DFT results

Compound; Symmetry; System; Method; Remark; Result; experimental value
Na2Sb3F11; C2/m, No. 12; -; r²SCAN+rVV10; -; volume per atom 17 A^3/atom; -
Pt5In4Al2; P3m1, No. 156; -; r²SCAN; -; "theoretical density 12.69 g/cc; signed distance to the hull of all other phases (positive above) 152 meV per atom; atomization energy per atom 4.75 eV per atom; density of states at the Fermi level 0.29 per eV per atom"; -
RbNa2AuS2; C2/c, No. 15; -; HSE06 with spin-orbit coupling; -; "HSE06 band-gap energy (SOC included) 3.48 eV; VBM spin splitting (HSE06) 0.000 meV; αR (VBM, HSE06) 0.00 eV Å; HSE06 spin-splitting energy ΔE at the CBM 0.000 meV; αR (CBM, HSE06) 0.00 eV Å; valley splitting Δv of the valence band edge at the HSE06 level 0.000 meV"; -
Fr3AuSn4; Imm2, No. 44; -; HSE; -; theoretical VBM–CBM gap 1.1 eV; -
Zr5OsC3; P4/mmm, No. 123; -; r²SCAN; -; total magnetic moment per atom 0.0 μ_B/atom; -
RbPoF5; I4mm, No. 107; -; r²SCAN; -; total magnetic moment per atom 0.0 μ_B/atom; -
LiFeF4; Cmmm, No. 65; -; r²SCAN+U; -; "theoretical density 3.55 g/cc; signed distance to the hull of all other phases (positive above) 15 meV per atom"; -
Zr3N4; C2/m, No. 12; -; GGA-PBE; -; "theoretical density 5.08 g/cc; signed distance to the hull of all other phases (positive above) 37 meV per atom; atomization energy per atom 7.17 eV per atom"; Zr3N4 (cubic (c-Zr3N4), I-43d): density 7.15 g/cm³
RbLuO2; R-3m, No. 166; -; r²SCAN; -; "theoretical density 7.47 g/cc; signed distance to the hull of all other phases (positive above) -98 meV per atom; atomization energy per atom 5.64 eV per atom"; density 7.6 g/cm³
CaPuF5; P4/mmm, No. 123; -; r²SCAN; -; E_form -4.1 eV per atom; -
MnNi3; P63/mmc, No. 194; transition: Curie; PBE linear response, mean field; -; Curie temperature TC in the mean-field approximation (linear-response method) 566 K; -
GdBiCr2O6; Pmc21; -; r²SCAN; -; E_form -2.5 eV per atom; -
Pr2Zn3; Immm, No. 71; -; GGA-PBE; -; "theoretical density 6.75 g/cc; signed distance to the hull of all other phases (positive above) 67 meV per atom; density of states at the Fermi level 1.31 per eV per atom"; -
Ni2Ga2O5; C2/m, No. 12; -; r²SCAN+U; -; total magnetic moment per atom 0.0 μ_B/atom; -
VF4; Fdd2, No. 43; -; r²SCAN+U+rVV10; -; theoretical minimum direct energy gap 1.58 eV; -
CeFe2AsN; Cmcm, No. 63; -; r²SCAN; -; "theoretical density 7.80 g/cc; signed distance to the hull of all other phases (positive above) -7 meV per atom; atomization energy per atom 5.00 eV per atom; density of states at the Fermi level 0.61 per eV per atom"; -
NbOCl2; C2/m, No. 12; -; GGA-PBE; -; total magnetic moment per atom 0.0 μ_B/atom; -
Ta6InGa; Pm-3; -; r²SCAN; -; total magnetic moment per atom 0.0 μ_B/atom; -
CsNO2; P3121, No. 152; -; r²SCAN+rVV10; -; bulk elastic modulus 22 GPa; -
ThN2; Immm, No. 71; -; r²SCAN; -; total magnetic moment per atom 0.0 μ_B/atom; -
SrP2O6; C2, No. 5; compare: structure; RPBE; -; "volume calculated with the RPBE functional 15.39 A^3/atom; RPBE formation energy -2.331 eV per atom"; "SrP2O6 (phase not stated): formation enthalpy -587.5 kcal/mol, or -2.831 eV/atom (derived from vapour pressure data, Knudsen effusion); SrP2O6 (P21/c): volume 13.76 Å³/atom (diffraction)"
SrCo2S2; I4/mmm; no spin; r²SCAN; -; volume per atom 16 A^3/atom; -
NaNiBO3; C2/c; -; r²SCAN+U; -; "spin polarisation of the current along its most favourable direction 0.0 %; largest altermagnetic band splitting 0.00 eV; average altermagnetic (AM) splitting of opposite-spin bands 0.000 eV; energy gain of the most stable altermagnetic configuration over the lowest non-altermagnetic one -11.1 meV per magnetic atom"; -
CsFe2Sb2O7; P1, No. 1; -; r²SCAN+U; -; volume per atom 18 A^3/atom; -
KCr5O2N4; P-3m1; -; r²SCAN; the magnetic order is undecided; "maximum local magnetic moment 2.40 μ_B; magnetisation μ0M 0.29 T; FM stabilisation energy against the most favourable competing order -204 meV per magnetic atom"; -
PtTe2; P-3m1, No. 164; -; r²SCAN+rVV10; -; E_form -0.4 eV per atom; formation enthalpy -81 kJ/mol (powder, 298.15 K, calorimetry)
Gd2FeTe4; Fd-3m; -; r²SCAN; -; volume per atom 34 A^3/atom; -
CaNbN2; P4/nmm; -; r²SCAN; -; volume per atom 15 A^3/atom; -
CsBiO2; C2/c, No. 15; -; r²SCAN+rVV10; -; "theoretical density 6.63 g/cc; signed distance to the hull of all other phases (positive above) -28 meV per atom; atomization energy per atom 3.76 eV per atom"; -
La2PdSe4; P21/c, No. 14; -; r²SCAN+rVV10; -; volume per atom 25 A^3/atom; -
LaOHSe; P4/nmm, No. 129; -; r²SCAN; -; theoretical VBM–CBM gap 3.1 eV; -
TiInB; R-3m, No. 166; -; r²SCAN; -; "theoretical density 6.60 g/cc; signed distance to the hull of all other phases (positive above) 93 meV per atom; atomization energy per atom 5.02 eV per atom; density of states at the Fermi level 0.50 per eV per atom"; -